Calculated properties

Compound & Space group & System & Method & Average volume per atom [A^3/atom] & experimental value \\
\hline
GaB$_2$N$_2$As & P3m1, no. 156 & - & LDA & 11 & - \\
rock-salt titanium(IV) carbide & - & +1.5% uniaxial strain along [110] & LDA & 10 & unstrained TiC (Fm-3m): volume = 10.13 Å³/atom (diffraction) \\
Ti3W3Ge2Si & P-62m & - & HSE & 15 & - \\
Y$_2$Sc$_2$CAs$_2$ & I4/mmm, no. 139 & - & GGA-PBEsol & 20 & - \\
LiIrBi$_2$O$_6$ & R3, no. 146 & -1.2% biaxial strain in the (11-20) plane & PET-OMat-S (machine-learned potential) & 13 & - \\
GaB4P4Sb & I-4 & - & AM05 & 14 & - \\
PdSe$_2$F & C222$_1$, no. 20 & +2% uniaxial strain along [100] & HSE & 19 & - \\
HfTiAl2 & P4/mmm & - & r2SCAN+SOC & 17 & - \\
IrPb & P6$_3$/mmc, no. 194 & - & r²SCAN & 21 & volume = 19.21 Å³/atom (diffraction) \\
Nb4Se7S & R3m & - & rVV10 & 23 & - \\
Ba$_2$Zn$_2$PSbF$_2$ & P4mm, no. 99 & - & TM & 22 & - \\
Hf$_2$PtS$_4$Se$_2$ & P3m1, no. 156 & - & HSE06+D3(BJ) & 21 & - \\
β-HfMo2O8 & C2/c & +2% biaxial strain in the (001) plane & r²SCAN & 13 & - \\
HfO$_2$ (hafnium(IV) oxide) & Pca2$_1$, no. 29 & -3% uniaxial strain along [001] & vdW-DF3-opt2 & 11 & unstrained HfO2 (P21/c): volume = 11.53 Å³/atom (diffraction) \\
BSi2As & I-42d & - & r2SCAN+D4 & 16 & - \\
LaTlSTe & R3m & - & r2SCAN+SOC & 34 & - \\
Zr$_4$Rh$_4$BiSb$_3$ & P$\bar{4}$3m, no. 215 & - & LDA & 20 & - \\
GeS2 & P3121 & -1.5% biaxial strain in the (0001) plane & HSE & 23 & unstrained GeS2 (I-42d): volume = 22.88 Å³/atom (diffraction) \\
ordered Mg$_{0.8}$Hg$_{0.2}$S$_{0.2}$Se$_{0.8}$ & R3m, no. 160 & - & PET-OMat-S (machine-learned potential) & 27 & - \\
Ga$_2$ScAsS$_3$ & Cm, no. 8 & - & r²SCAN & 25 & - \\
Hf$_2$PdCu$_2$ & I4/mmm, no. 139 & - & HSE & 17 & - \\
LaGaSe2 & P21 & at 4 GPa & HISS+SOC & 24 & - \\
PdPt$_2$Bi$_2$ & R$\bar{3}$m, no. 166 & +1% biaxial strain in the (0001) plane & HSE & 21 & - \\
CaLa$_2$Te$_3$ & P$\bar{3}$m1, no. 164 & - & HSE & 33 & - \\
CsLaS$_2$O$_8$ & P$\bar{3}$m1, no. 164 & - & r²SCAN & 20 & CsLaS2O8 (P21/c): volume = 15.53 Å³/atom (diffraction) \\
Pb2SnSSe2 & Imm2 & - & HSE12 & 28 & - \\
Ti$_3$MoSi$_2$ & Fmm2, no. 42 & - & GGA-PBEsol & 15 & - \\
RbP$_3$ & I4/mcm, no. 140 & - & PET-OMat-S+D3(BJ) (machine-learned potential) & 32 & - \\
Co$_4$NiPtGa$_6$ & I4/mmm, no. 139 & at 10 GPa & PET-OMat-S (machine-learned potential) & 12 & - \\
Rb$_2$BeO$_2$ & Ibam, no. 72 & - & AM05 & 18 & - \\
MgNiTh$_2$N$_4$ & Pmm2, no. 25 & - & GGA-PBEsol & 15 & - \\
Ca$_2$AuP & R3m, no. 160 & - & PET-OMAD-S (machine-learned potential) & 26 & - \\